{"compound": "Y3NTe3", "space_group": "P-62m", "method": "r2SCAN", "remark": "doubtful: it includes the strain energy of another functional's geometry", "E_f [eV per atom]": -1.65}
{"compound": "Mg2GeSiO6", "space_group": "R3", "method": "SevenNet-0 (machine-learned potential)", "E_f [eV per atom]": -2.44}
{"compound": "platinum monosilicide", "space_group": "Pm-3m", "method": "r2SCAN", "E_f [eV per atom]": -0.13, "expt.": "PtSi (Pnma): formation enthalpy = -120 kJ/mol (298.15 K)"}
{"compound": "PbGeO4", "space_group": "Cmmm", "method": "PBEsol", "remark": "doubtful: it includes the strain energy of another functional's geometry", "E_f [eV per atom]": -1.24}